| Formula | Space group | Case | measured | Theory | Result |
|---|---|---|---|---|---|
| GeS$_{2}$ | I$\bar{4}$2d | - | a = 5.48, c = 9.143 Å (diffraction) | PBE | lattice constant a 5.783 Å; lattice constant c 9.104 Å |
| WMo2 | P-3m1 | Cr substituting for W, 25% Cr | - | r²SCAN | lattice constant a 4.434 Å; lattice constant c 2.722 Å; mean distance from the doped site to its 8 nearest neighbours 2.701 Å; change in volume per atom -2.217 % |
| Ni$_{3}$Fe$_{5}$ | C222 | point defect Zn$_\text{Fe}$ (site 3 of 4), +2% (001) biaxial strain ({110} of the parent cubic lattice), 10% Zn-doped | - | PBEsol | lattice constant a 5.027 Å; lattice constant b 7.319 Å; lattice constant c 4.913 Å; mean distance from the doped site to its 12 nearest neighbours 2.525 Å; change in volume per atom 0.794 % |
| Ga2AsI | Cm | - | - | rVV10 | lattice constant a 16.38 Å; lattice constant b 4.074 Å; lattice constant c 11.28 Å; density 4.771 g/cm³; mean distance to the nearest neighbour 2.606 Å; β of the conventional cell 108.8 ° |
| Co3NiSi4 | P21 | - | - | PBE | lattice constant a 4.441 Å; lattice constant b 4.446 Å; lattice constant c 8.897 Å; density 6.577 g/cm³; mean distance to the nearest neighbour 2.326 Å; β of the conventional cell 90.21 ° |
| Pt$_{2}$ZrY | Amm2 | - | - | PBEsol | lattice constant a 4.377 Å; lattice constant b 3.509 Å; lattice constant c 10.35 Å; density 11.91 g/cm³; mean distance to the nearest neighbour 2.792 Å; shortest distance between two atoms 2.764 Å |
| HfTe$_{2}$ | P$\bar{3}$m1 | - | a = 3.951, c = 6.659 Å (CdI2 type) | PBE+D3(BJ) | lattice constant a 3.882 Å; lattice constant c 6.559 Å; density 8.411 g/cm³; mean distance to the nearest neighbour 2.870 Å; mean spacing of the layers 6.559 Å |
| ZrP2 | Pnma | Hf substituting for Zr, 1 in 8 | - | PBE | lattice constant a 6.501 Å; lattice constant b 3.518 Å; lattice constant c 8.788 Å; mean distance from the doped site to its 9 nearest neighbours 2.723 Å; change in volume per atom -0.274 % |
| Ge$_{2}$Si$_{3}$ | C2/m | point defect Sb$_\text{Ge}$ (next to 4 Ge), on 1 of 12 sublattice sites | - | PBE | lattice constant a 6.888 Å; lattice constant b 3.967 Å; lattice constant c 16.34 Å; mean distance from the doped site to its 4 nearest neighbours 2.641 Å; change in volume per atom 1.705 % |
| B20 AlPt | P2$_{1}$3 | - | a = 4.85 Å (cubic) | r²SCAN | lattice constant a 4.878 Å |
| YB$_{2}$C$_{2}$ | P4/mbm | point defect La$_\text{Y}$, on 1 of 8 sublattice sites | - | r²SCAN | lattice constant a 5.344 Å; lattice constant c 3.638 Å; mean distance from the doped site to its 16 nearest neighbours 2.779 Å; change in volume per atom 1.900 % |
| InBP$_{2}$ | R3m | - | - | PBE | lattice constant a 3.683 Å; lattice constant c 18.93 Å; density 4.204 g/cm³; mean distance to the nearest neighbour 2.136 Å; shortest distance between two atoms 1.940 Å |
| NbC | F$\bar{4}$3m | - | NbC (Fm-3m): density = 7.8 g/cm³ (298 K) | PBEsol | lattice constant a 4.797 Å; density 6.312 g/cm³; mean distance to the nearest neighbour 2.077 Å; shortest distance between two atoms 2.077 Å |
| α-quartz GeO2 | P3221 | - | a = 4.986, c = 5.647 Å (hexagonal), density = 4.228 g/cm³ (hexagonal, α-quartz type) | PBEsol | lattice constant a 4.988 Å; lattice constant c 5.693 Å; density 4.250 g/cm³; mean distance to the nearest neighbour 1.754 Å; shortest distance between two atoms 1.754 Å |
| Fe6Co5Ni | Cmmm | - | - | r²SCAN | lattice constant a 4.021 Å; lattice constant b 12.06 Å; lattice constant c 5.667 Å; density 8.323 g/cm³; mean distance to the nearest neighbour 2.450 Å; shortest distance between two atoms 2.447 Å |
| TiZrSi$_{2}$ | P2$_{1}$/m | - | - | LDA | lattice constant a 5.102 Å; lattice constant b 3.668 Å; lattice constant c 6.684 Å; density 5.185 g/cm³; mean distance to the nearest neighbour 2.512 Å; β of the conventional cell 91.27 ° |